Calculated properties

According to LDA, MgV2O2F8 (C2/m, No. 12) has a cell volume per atom of 13.1 Å^3/atom.

At the r2SCAN level, LuZnPO (R-3m, No. 166) shows a cell volume per atom of 15.7 Å^3/atom.

At the r2SCAN level, Rh4Ni (I4/m, No. 87) (under an applied pressure of 2.5 GPa) shows a cell volume per atom of 13.0 Å^3/atom.

According to SevenNet-l3i5 (machine-learned potential), alpha-cadmium indium selenide has a cell volume per atom of 30.4 Å^3/atom.

According to r2SCAN+SOC, AuCuZn2 (Pmmn) has a cell volume per atom of 14.0 Å^3/atom. Experiment gives AuCuZn2 (Fm-3m) a volume of 14.38 Å³/atom (diffraction).

At the r2SCAN level, cristobalite-type PNO (I2_12_12_1, No. 24) shows a cell volume per atom of 12.4 Å^3/atom.

According to optPBE-vdW, InGaZnO4 (IGZO) (R3m, No. 160) (biaxial ε∥ = +1%, (0001) plane) has a cell volume per atom of 12.4 Å^3/atom.

At the PBEsol+D3 level, LaAgOSe (P4/nmm, No. 129) shows a cell volume per atom of 18.9 Å^3/atom.

According to AM05, LiGaSeS (I2_12_12_1, No. 24) has a cell volume per atom of 21.6 Å^3/atom.

At the PET-MAD-S 1.6 (machine-learned potential) level, SrLaPSe (R3m) (+1.6% biaxial strain in the (0001) plane) shows a cell volume per atom of 30.0 Å^3/atom.

According to HSE06, ordered Mg0.5Cd0.5O (R-3m, No. 166) (biaxial ε∥ = +1%, (0001) plane) has a cell volume per atom of 11.4 Å^3/atom.

At the PET-OMat-S (machine-learned potential) level, ordered CsSrP0.5As0.5 (P4mm, No. 99) shows a cell volume per atom of 41.1 Å^3/atom.

At the r2SCAN level, AgAuGa4 (P4/mmm, No. 123) shows a cell volume per atom of 19.1 Å^3/atom.

At the r2SCAN level, NbW3 (P4/mmm, No. 123) shows a cell volume per atom of 16.4 Å^3/atom.

At the AM05 level, Pd2AgSn2 (P-3m1, No. 164) shows a cell volume per atom of 19.2 Å^3/atom.

At the PET-OMat-S (machine-learned potential) level, ZrCoNiZn (F-43m, No. 216) shows a cell volume per atom of 14.0 Å^3/atom.

According to mBEEF, YZrIr2Al (I-4m2) (+2.4% uniaxial strain along [001]) has a cell volume per atom of 19.6 Å^3/atom.

At the r2SCAN level, ScAu2Sb (I4/mmm, No. 139) shows a cell volume per atom of 19.9 Å^3/atom.

According to r2SCAN, Zr6RhNi (Pm-3, No. 200) has a cell volume per atom of 19.7 Å^3/atom.

At the rVV10 level, MnS2 (manganese disulfide) (R-3m, No. 166) shows a cell volume per atom of 18.7 Å^3/atom. In experiments on MnS2 (Pa-3), the volume is 18.76 Å³/atom (diffraction).

According to LDA, Sc4As3S (Cmmm, No. 65) (biaxial ε∥ = +1%, (001) plane) has a cell volume per atom of 18.9 Å^3/atom.

According to GFN1-xTB (tight binding), SnSi5 (P2/m, No. 10) has a cell volume per atom of 23.4 Å^3/atom.

At the PET-OMAD-S (machine-learned potential) level, 4H-silicon carbide (biaxial ε∥ = -1%, (11-20) plane) shows a cell volume per atom of 10.2 Å^3/atom. In the lab, unstrained SiC (R3m) shows a volume of 10.34 Å³/atom (diffraction).

At the r2SCAN+D3(BJ) level, PbS2 (lead(IV) sulfide) (P6_3mc, No. 186) shows a cell volume per atom of 24.2 Å^3/atom.

At the GAM level, SrSc2Te4 (P2/m, No. 10) shows a cell volume per atom of 35.7 Å^3/atom.

At the PBEsol level, Ga2AlBP4 (I-42m) shows a cell volume per atom of 17.7 Å^3/atom.

At the LDA level, Zr2CoNi (P2_1/m, No. 11) shows a cell volume per atom of 15.4 Å^3/atom.

According to HSE06, Rb2LaBiS4 (P2/m, No. 10) has a cell volume per atom of 29.7 Å^3/atom.

According to HSE06, LaInS2 (R-3m, No. 166) has a cell volume per atom of 29.0 Å^3/atom.

According to PBEsol, Na2MgZrSe4 (P2/m, No. 10) (biaxial ε∥ = -0.5%, (010) plane) has a cell volume per atom of 22.5 Å^3/atom.

According to r2SCAN, NbSi (P2_13, No. 198) has a cell volume per atom of 16.0 Å^3/atom.

According to PBEsol, GaAlBAs3 (P3m1) has a cell volume per atom of 19.6 Å^3/atom.